Crystal & Space group & Case & expt. & Functional & Remark & Atomic volume [A^3/atom] \\
\hline
Ni5Mn2Sb & I4/mmm & - & - & GGA-PBEsol & - & 11.8 \\
YAlO3 & R-3c & - & YAlO3 (P63/mmc): volume = 12.34 Å³/atom (diffraction) & AM05 & - & 10.1 \\
rock-salt InSe & - & P = 1.5 GPa & - & PET-MAD-S 1.6 (machine-learned potential) & - & 24.6 \\
FeNi5As & P4/mmm & at 7.5 GPa & - & LAK & - & 12.0 \\
Mo3W5 & P4/mmm, #123 & - & - & r²SCAN & - & 15.8 \\
C4NbW2Zr & C2/m, #12 & - & - & r²SCAN & - & 11.2 \\
CrSi6Ti2 & C222, #21 & - & - & GGA-PBEsol & - & 13.1 \\
Ti2Mn2VFeAl2 & P-4m2 & - & - & GGA-PBEsol & doubtful & 13.0 \\
In3Pt2 & P-3m1, #164 & -1.5% [0001] uniaxial strain & - & GGA-PBEsol & - & 19.7 \\
Hg3N4W & I-42m, #121 & - & - & MACE-MPA-0 (machine-learned potential) & - & 16.6 \\
BaBiHgK & F-43m, #216 & - & - & WC & - & 35.6 \\
MnPb4 & Fmmm, #69 & biaxially strained by +2% in the (001) plane & - & CHGNet 0.3.0 (machine-learned potential) & not the ground state & 31.6 \\
Ba2GaSb2 & Cmc2_1, #36 & - & - & GGA-PBEsol & - & 36.9 \\
fluorite-type O2Si & Fm-3m, #225 & - & O2Si (P3121): volume = 12.58 Å³/atom (diffraction) & rev-vdW-DF2 & - & 7.9 \\
CN2Zn & R-3m, #166 & - & CN2Zn (I-42d): volume = 13.16 Å³/atom (293 K, diffraction) & rev-vdW-DF2 & - & 10.7 \\
α-cristobalite GeO2 & P41212 & - & GeO2 (P42/mnm): volume = 9.26 Å³/atom (diffraction) & WC & - & 14.9 \\
CaCu2Si2 & I4/mmm, #139 & - & volume = 16.32 Å³/atom (diffraction) & r²SCAN & - & 16.1 \\
Li3PSSe3 & Cm, #8 & - & - & PET-OMAD-S (machine-learned potential) & - & 21.5 \\
beta-Mn2V2O7 & C2/m & - & volume = 12.85 Å³/atom (diffraction) & GGA-PBEsol & doubtful: it relaxed to a cell whose proportions differ from the given one's by over 8% & 12.0 \\
Ba4Ge3Si & Cm, #8 & -0.8% [010] uniaxial strain & - & GGA-PBEsol & - & 31.0 \\
Mn4MoTi & F-43m, #216 & biaxially strained by +1.6% in the (001) plane & - & r²SCAN & - & 12.4 \\
CuF6Sb & Fm-3m, #225 & - & - & SevenNet-l3i5 (machine-learned potential) & - & 16.8 \\
NiPt7 & Fm-3m, #225 & -1% [111] uniaxial strain & - & HSEsol & doubtful & 14.5 \\
Bi2CaO8Sn & Imm2, #44 & - & - & r²SCAN & - & 13.8 \\